First-principles data

r2SCAN meta-GGA predicts that hexagonal NbCu2 (11-22) in P6/mmm has an electron work function of 4.3 eV.
HSE06 hybrid DFT predicts that K2NiF4-type barium orthoplumbate has a computed smallest direct gap of 3.17 eV and a computed E_gap with SO coupling of 2.46 eV. Measurements on it find a band gap of 1.7 eV (tetragonal, powder).